DFT results

When In$_3$P$_3$S$_3$Tl$_2$ [No. 6] is calculated with PET-OMat-S (machine-learned potential), the bulk modulus is 31 GPa.
We ran PBEsol+D3(BJ) on Al$_2$InP$_3$ [No. 182] (ε$_{biax}$ = -3.6% in the (10$\bar{1}$0) plane) and found that its DOS near E$_F$ (about ±0.4 eV) is 0.244 states/eV per atom, its elastic strain energy is 23.03 meV/atom and its ⟨σ$_∥$⟩ (tension positive) is -6.474 GPa.
We ran r2SCAN on SSe$_3$Zn$_4$ [No. 215] (under 2 GPa) and found that its direction-averaged lattice contribution to the thermal conductivity at 300 K is 16.91 W/(m·K) and its Tr(κ$_L$)/3 at 300 K with zero isotopic mass variance is 17.72 W/(m·K).
We ran HISS on Al$_2$Cr [No. 191] (remark: doubtful: the run may have ended in a false, metastable or unconverged electronic or spin state; without LO-TO splitting) and found that its ω$_{max}$(Γ) is 329 cm^-1.
We ran r2SCAN-L on Cu2SiS3 [Cmc21] (+0.75% biaxial strain in the (010) plane) and found that its cell volume per atom is 17.7 Å^3/atom.
We ran TPSS on GeInN$_2$Ta$_4$ [No. 187] (same cell size and shape as V$_4$InGeN$_2$) and found that its DOS near E$_F$ (about ±0.2 eV) is 0.375 states/eV per atom.
When BiIn3S2Te4 [R3m] is calculated with SG4, the DOS near E$_F$ (about ±0.2 eV) is 0.226 states/eV per atom.
We ran HSE06 on Ni$_2$RuZn$_3$ [No. 123] and found that its cell volume per atom is 12.3 Å^3/atom.
When Al$_3$Mg$_2$O$_8$Sc [No. 8] is calculated with DD-r2SCANH+SOC, the calculated direct band gap is 6.864 eV.
We ran PET-MAD-S 1.6 (machine-learned potential) on Cd$_4$STe$_4$Zn [No. 160] (remark: without LO-TO splitting) and found that its ω$_{max}$(Γ) is 268 cm^-1.
When Au$_2$InLaO$_4$ [No. 164] is calculated with SevenNet-0 (machine-learned potential), the Voigt–Reuss–Hill shear modulus is 14.84 GPa, the Young's modulus (Voigt–Reuss–Hill average) is 42.17 GPa, the C$_{11}$ is 112.7 GPa, the C$_{12}$ is 66.67 GPa, the C$_{13}$ is 70.30 GPa and the C$_{33}$ is 182.1 GPa.
When Bi$_2$HfO$_6$Pb [No. 146] is calculated with HSE06, the calculated energy gap is 3.37 eV.
We ran HSE12s on FeB-type HfSi (ε$_{biax}$ = +1% in the (100) plane) and found that its cell volume per atom is 17.2 Å^3/atom. When unstrained HfSi (Pnma) is measured, the volume is 16.97 Å³/atom (diffraction).
We ran M06-SX on BHN$_2$Sr$_2$ [No. 166] (same cell size and shape as Ba$_2$BN$_2$H) and found that its calculated energy gap is 3.48 eV.
When Cs3RbCu2P2 [Pm] (-3.6% biaxial strain in the (100) plane) is calculated with r2SCAN, the cell volume per atom is 31.6 Å^3/atom.
We ran PBEsol on AlNbPd$_2$ [No. 123] (under 4 GPa) (remark: without LO-TO splitting) and found that its ω$_{max}$(Γ) is 328 cm^-1.
We ran PBEsol on BiF$_6$Tl [No. 166] (remark: doubtful: two programs disagree under PBEsol) and found that its calculated direct band gap is 2.292 eV.
We ran HSE06 on F$_6$LiTiTl [No. 149] and found that its E$_{form}$ is -3.16 eV per atom.
When Ga$_3$InN$_4$ [No. 160] (+2.25% shear, axes [1$\bar{1}$00] and [11$\bar{2}$0]) is calculated with GFN1-xTB (tight binding) (remark: without LO-TO splitting), the ω$_{max}$(Γ) is 510 cm^-1.
When AlAsGa$_2$P$_2$ [No. 164] (same cell size and shape as In$_2$AlP$_2$As) is calculated with r2SCAN, the DOS near E$_F$ (about ±0.2 eV) is 0.448 states/eV per atom.
We ran HSE06 on Bi$_2$GeO$_5$ [No. 36] (+3% biaxial (001) strain at constant perpendicular cell length) and found that its calculated direct band gap is 3.824 eV. In experiments on Bi2GeO5 (orthorhombic, Cmc21), the optical gap is 3.35 eV (powder, nanostructure, from absorption edge near 370 nm, nanosheet microflowers, UV-vis diffuse reflectance).
We ran LDA on wurtzite CdS [No. 186] (ε$_{biax}$ = +1% in the (11$\bar{2}$0) plane) and found that its cell volume per atom is 24.3 Å^3/atom. When unstrained CdS (P63mc) is measured, the volume is 25.12 Å³/atom (diffraction).
When OV$_2$ [No. 164] is calculated with r2SCAN, the density is 6.280 g/cm³, the mean NN distance is 2.072 angstrom, the cell parameter a is 2.674 angstrom, the lattice parameter c is 5.032 angstrom and the mean bond length between the V site and its 3 nearest neighbours is 2.072 angstrom.
When IrNiSi [No. 131] is calculated with PBEsol, the calculated energy gap is 0.00 eV.
When SrCaBiI [R3m] is calculated with LAK, the E$_{form}$ is -1.33 eV per atom.
We ran N12 on InGa2Sb3 [P63mc] and found that its calculated energy gap is 0.00 eV.
We ran PBEsol on LaPt4Zn [Cmmm] and found that its E$_{form}$ is -0.81 eV per atom.
We ran PET-OMat-S+D3(BJ) (machine-learned potential) on AlBr$_2$I [No. 2] (under 2 GPa) (remark: without LO-TO splitting) and found that its ω$_{max}$(Γ) is 430 cm^-1.
We ran PET-OMat-S (machine-learned potential) on AsBa$_4$Br$_4$Cl [No. 71] and found that its polycrystalline transverse sound velocity is 1.584 km s⁻¹ and its Debye temperature Θ$_D$ from the average sound velocity is 152.4 K.
When SnSi2CGe2 [Imm2] is calculated with optB88-vdW, the softest optical mode frequency at q = 0 (negative if unstable) is 60.73 cm^-1.
When CdMgSe$_3$Zn [No. 1] is calculated with MACE-MPA-0 (machine-learned potential), the cell volume per atom is 26.9 Å^3/atom.
We ran PBEsol on Bi$_2$CeLi$_3$ [No. 164] (ε$_{biax}$ = -1.5% in the (10$\bar{1}$0) plane) (remark: without LO-TO splitting) and found that its ω$_{max}$(Γ) is 378 cm^-1.